According to r²SCAN, Ga3AsSb2 (P3m1, trigonal) has an atomic volume of 26.8 Å³ per atom.

At the Stillinger-Weber (force field) level, Zn5S2SeTe2 (F222, orthorhombic) shows an atomic volume of 24.0 Å³ per atom.

According to GGA-PBEsol, K3SbS3 (R3c, rhombohedral) has an atomic volume of 29.1 Å³ per atom.

At the GGA-PBE level, BaPO3 (P21/c, monoclinic) (uniaxially strained by -1.5% along [100]) shows an atomic volume of 17.9 Å³ per atom.

According to SevenNet-l3i5 (machine-learned potential), LiMgZnMn3O8 (R3m, rhombohedral) (biaxially strained by -2.25% in the (0001) plane) has an atomic volume of 10.4 Å³ per atom.

According to GGA-PBE, Cu5CoSn2 (Pmm2, orthorhombic) (at 10 GPa) has an atomic volume of 13.2 Å³ per atom.

According to GGA-PBEsol, CaGa2Al2 (C2/m, monoclinic) has an atomic volume of 20.4 Å³ per atom. In the lab, CaGa2Al2 (I4/mmm) shows a volume of 20.16 Å³/atom (diffraction).

At the GGA-PBEsol level, stannite Cu2ZnSnS4 shows an atomic volume of 19.5 Å³ per atom. In the lab, Cu2ZnSnS4 (I-4) shows a volume of 20.02 Å³/atom (293 K, diffraction).